DFT results

compound  space group  system  lab value  method  remark  highest optical phonon frequency at Γ [cm⁻¹]
Sr2Pt4AgP3  P-4m2, no. 115  -  -  PET-MAD-S 1.6 (machine-learned potential)  without LO-TO splitting  344
TiAuIn2  P4/mmm, no. 123  -  -  MACE-MPA-0 (machine-learned potential)  without LO-TO splitting  178
Ba2TeSe2  I4/mmm, no. 139  -  -  SG4  without LO-TO splitting  170
CH3N3O2Se  P-1  at 2 GPa  -  PET-OMat-S+D3(BJ) (machine-learned potential)  without LO-TO splitting  3131
MgHg2Te3  Cmc2_1, no. 36  -  -  PET-MAD-S 1.6+D3(BJ) (machine-learned potential)  without LO-TO splitting  261
Pb7S3Se3Te  R3m, no. 160  -  -  SevenNet-0 (machine-learned potential)  without LO-TO splitting  212
C5Cl3BrOS  P21/c  -  -  SevenNet-l3i5+D3(BJ) (machine-learned potential)  without LO-TO splitting  1711
PtCo5Al6  Cmmm, no. 65  -  -  r2SCAN meta-GGA  doubtful; without LO-TO splitting  409
MgBeZn3Se5  Imm2  -  -  PET-MAD-S 1.6 (machine-learned potential)  without LO-TO splitting  502
In7GaAs4Bi4  Pm  -  -  PET-OMat-S (machine-learned potential)  without LO-TO splitting  194
Sr4PdAu3  Pmm2  -  -  MACE-MPA-0 (machine-learned potential)  without LO-TO splitting  117
carbon disulfide  P4_2/mnm, no. 136  biaxial ε∥ = +2.25%, (001) plane  unstrained CS2 (Cmce): highest zone-centre phonon = 1530 cm⁻¹ (ATR infrared)  PET-OMAD-S+D3(BJ) (machine-learned potential)  doubtful: it relaxed to a cell whose proportions differ from the given one's by over 8%; without LO-TO splitting  1517
Pt4Ge  P-1, no. 2  -  -  DFT (PBEsol)  without LO-TO splitting  242
SnSe  -  sheet, +6% biaxial strain in its plane  -  DFT (PBEsol)  without LO-TO splitting  211
Ni3Co3Ga2  Pmmm  -  -  MACE-MPA-0 (machine-learned potential)  without LO-TO splitting  239
Nb3Ag  Pm-3n, no. 223  -  -  PET-OMat-S (machine-learned potential)  without LO-TO splitting  244